Simulation summary

borazine (BNH2) / r2SCAN+D3(BJ) (remark: without LO-TO splitting) / ω_max(Γ): 3601 cm^-1; vs lab value: highest zone-centre phonon = 3442 cm⁻¹ (105 K, ATR infrared spectroscopy)
CsIF2 [P63/mmc] / PBEsol (remark: without LO-TO splitting) / ω_max(Γ): 463 cm^-1